formula	space group	system	functional	result	experiment
alpha-AuTi	-	-	r2SCAN+rVV10	magnetic moment 0.00 μB per atom	-
zirconium copper silicide Zr3Cu4Si2	P-62m	-	r²SCAN	volume 15.4 Å³ per atom	volume = 15.55 Å³/atom (diffraction)
yttrium palladium selenide YPd3Se4	Pm-3n	-	r2SCAN+rVV10	computed band gap 0.00 eV	-
NaNi3O6	C2/m	-	r2SCAN+U	energy above competing phases 12 meV/atom	-
high-pressure hexagonal dilithium carbonate	-	ion: Li, by: vacancy, directions: 1	r2SCAN (on a learned potential's structures, which DFT didn't relax again where its forces were small, with any size correction from that potential's own relaxations)	migration barrier for Li by vacancies 0.13 eV	-
strontium magnesium bromide Sr2MgBr6	P21/c	-	r2SCAN+U, at the ground state's structure	estimated depth of Eu²⁺'s 5d level below the conduction band 1.17 eV	-
Al2CdPoTe3	Cm	-	HSE06+D3	volume 31.1 Å³ per atom	-
aluminum-doped silicon (1×10¹⁵ dopant atoms/cm³) subjected to +0.35% strain	-	-	effective-mass theory with HSE06 parameters and dopant level	binding energy 43.4 meV; rms radius 2.51 nm	-